DFT results

Au2Sb3 in R-3m, rhombohedral by r2SCAN+rVV10 => shear modulus 24 GPa, Young's modulus 66 GPa
VMoSi4 in P4/mmm by r²SCAN => shear modulus 175 GPa, Young's modulus 409 GPa
Ti6SnBSb in P-6, no spin by r²SCAN => shear modulus 81 GPa, Young's modulus 202 GPa
BaY(BO3)(CO3) in P21/m by r²SCAN => shear modulus 41 GPa, Young's modulus 104 GPa
LiZrPb in P63/mmc by r²SCAN => shear modulus 57.3 GPa, Young's modulus 138 GPa
TmIr3B2 in P6/mmm, hexagonal by GGA-PBE => shear modulus 128.4 GPa, Young's modulus 329 GPa
LiV3Os4 in Im-3m, cubic by r²SCAN => shear modulus 149 GPa, Young's modulus 380 GPa
hafnon (HfSiO4) by GGA-PBE => shear modulus 103 GPa, Young's modulus 267 GPa; vs experiment: Young's modulus 297 GPa (powder, nanoindentation)
Gd3Au3Bi4 in I-43d, cubic by r²SCAN => shear modulus 36 GPa, Young's modulus 94 GPa
SbAs2 in P-3m1 by r²SCAN => shear modulus 20 GPa, Young's modulus 51 GPa
BaMg5P4 in P-3m1 by r²SCAN => shear modulus 32 GPa, Young's modulus 81 GPa
Cu2O3 in R-3c, rhombohedral by GGA-PBE => shear modulus 47 GPa, Young's modulus 130 GPa